First-principles data

When a V_Ag⁰ center in intermetallic Au₂Ag in I4₁/amd (Au-rich environment, 24 atoms per supercell) is calculated with HSE (remark: doubtful: it includes the strain energy of another functional's geometry), the formation energy is 0.6 eV.
We ran GGA-PBEsol on the (101) face of hafnium iridium arsenide Hf₄IrAs in P4/mcc (6.3 Å slab) and found that its density of states within about 0.2 eV of the Fermi level is 0.941 states/eV per atom.
We ran CHGNet 0.3.0 (machine-learned potential) on potassium hydride in Fm3̄m and found that its shear modulus (Hill average) is 9.06 GPa, its Young's modulus (Hill average) is 24.24 GPa, its elastic constant C11 is 50.82 GPa, its elastic constant C12 is 11.72 GPa, its elastic constant C44 is 5.11 GPa and its Poisson's ratio (Hill average) is 0.337.
We ran HSE on a Se_Te center in scandium silver telluride ScAgTe₂ in P3̄m1 (12.5% Se-doped) and found that its theoretical widest gap near the Fermi level is 0.944 eV and its theoretical gap between filled and empty levels is 0.944 eV.
When a Cr_Se center in EuSeO₃Cl in Pnma (sublattice concentration 1/4) is calculated with r²SCAN (remark: doubtful: the run may have ended in a false, metastable or unconverged electronic or spin state), the density of states within about 0.4 eV of the Fermi level is 0.385 states/eV per atom, the spin polarisation near the Fermi level is 99.97 % and the largest spin moment on one atom is 6.314 μB.
When a Ti_Y center in yttrium tantalum nitride YTaN₂ in Pnma (sublattice concentration 1/8) is calculated with r2SCAN+D3(BJ), the substitution energy is 1.8 eV.
We ran GGA-PBEsol on a Zr_Hf center in intermetallic HfTiAl₂ in P4/mmm (sublattice concentration 1/8) and found that its substitution energy is -0.2 eV.
When a (112̄0) surface slab of intermetallic Ba₂AuCu (thickness ~9 Å, Li replacing the outermost Au atoms) is calculated with HSE, the theoretical band gap is 0.0 eV.
When the (112̄0) face of intermetallic Ir₂Co₃Ag in P3m1 (4.0 Å slab) is calculated with HSE (remark: doubtful: it includes the strain energy of another functional's geometry), the surface energy is 2.0 J/m2.
When Co2Pt4CuAl in Cm is calculated with HSE, the magnetic moment is 0.6 μB/atom.
When an atomically thin sheet of SbSeO in C2 (number of layers: 4) is calculated with HSE06+D3(BJ), the theoretical smallest direct gap is 1.876 eV.
We ran OFR2 on Ba substituting for Sr in SrGaSi in I41md (1 in 10) and found that its density of states within about 0.4 eV of the Fermi level is 0.431 states/eV per atom.
When a Hf_Nb center (site 4 of 4) in tantalum niobium nitride Ta₃Nb₄N₇ in Amm2 (25% Hf-doped) is calculated with GGA-PBEsol, the density of states within about 0.4 eV of the Fermi level is 0.251 states/eV per atom.
We ran MACE-MPA-0+D3(BJ) (machine-learned potential) on In₇HgP₄As₄ in P1 (pair in the middle configuration) (remark: doubtful: the cell, or its vacuum, may be too small for this result) and found that its interaction energy of the pair (negative for attraction) is 0.244 eV.
When the cadmium zinc telluride CdZn₃Te₄ in Pmm2 is calculated with mTASK, the theoretical band gap is 2.3 eV.
When the (100) face of MgCu₂SiSe₄ in I4̄2m (14.2 Å slab) is calculated with HSE, the ionization potential is 6.5 eV.
When the (112̄0) face of SnGe₄Se₄Te in R3m (8.0 Å slab) is calculated with LAK, the theoretical smallest direct gap is 1.088 eV.
We ran HSE03 on tritin tetroxide in P2₁/c and found that its theoretical widest gap near the Fermi level is 2.379 eV and its theoretical gap between filled and empty levels is 2.379 eV. When Sn3O4 (P21/c) is measured, the band gap is 2.61 eV (nanostructure, diffuse reflectance).
We ran HSE on a neutral Zn-on-In antisite in Y2Zn2In in P4/mbm (30-atom cell, from the pure elements) (remark: doubtful: it includes the strain energy of another functional's geometry) and found that its formation energy is 0.8 eV.
When a V_Pt⁰ center (next to 2 Pt and 8 Ti) in intermetallic Ti₃Pt₅ in P4/mmm (32 atoms per supercell) is calculated with HSE, the density of states within about 0.4 eV of the Fermi level is 0.370 states/eV per atom.
When a V_Cu⁰ center (site 3 of 3) in intermetallic Ni₂Cu₅Al in Pbam (pure-element reservoirs, 32-atom supercell) is calculated with SOGGA (remark: doubtful: it includes the strain energy of another functional's geometry), the formation energy is 1.6 eV.
When an Ir_Hf center in dihafnium sulfide in P6₃/mmc (sublattice concentration 1/16) is calculated with r2SCAN+rVV10, the density of states within about 0.4 eV of the Fermi level is 0.406 states/eV per atom.
When Sn₅STe₄ in R3̄m is calculated with PET-MAD-S 1.6 (machine-learned potential) (remark: without LO-TO splitting), the highest zone-center phonon is 175 cm-1.
We ran HSE on the (110) face of intermetallic CoPt₂ in I4/mmm (7.6 Å slab) and found that its density of states within about 0.2 eV of the Fermi level is 0.363 states/eV per atom, its spin polarisation near the Fermi level is 0.19 % and its largest spin moment on one atom is 2.593 μB.
When Ruddlesden-Popper Ba2SnO4 in I4/mmm is calculated with GGA-PBEsol, the theoretical widest gap near the Fermi level is 2.792 eV and the theoretical gap between filled and empty levels is 2.792 eV.
When intermetallic NbVIr₂ in P4/mmm is calculated with r²SCAN, the volume is 15 Å³/atom.
We ran r2SCAN+SOC on the (001) face of intermetallic Pd₅Al₂ in C2/c (10.7 Å slab) and found that its density of states within about 0.2 eV of the Fermi level is 0.408 states/eV per atom.
We ran HSE on a Ni_Ge⁰ center (next to 6 Ni and 3 Ta) in tantalum nickel germanide TaNiGe in P6̄2m (27 atoms per supercell) and found that its density of states within about 0.4 eV of the Fermi level is 0.368 states/eV per atom.
We ran r²SCAN on a Nᵢ⁰ center in intermetallic Hf₃Co₂Zn₃ in P31m (24 atoms per supercell) and found that its density of states within about 0.4 eV of the Fermi level is 0.607 states/eV per atom.
When a Sb_Te center in a sheet of ZrTeHI (sublattice concentration 1/9) is calculated with HSEsol (remark: doubtful), the ionization potential is 4.5 eV.
We ran r²SCAN on Sn₃GeSe₄ in P4/mmm and found that its volume is 26 Å³/atom.
When a Ta_Nb center in intermetallic Nb₂Pt₉Au in P4/mmm (sublattice concentration 1/8) is calculated with HSE, the density of states within about 0.4 eV of the Fermi level is 0.349 states/eV per atom.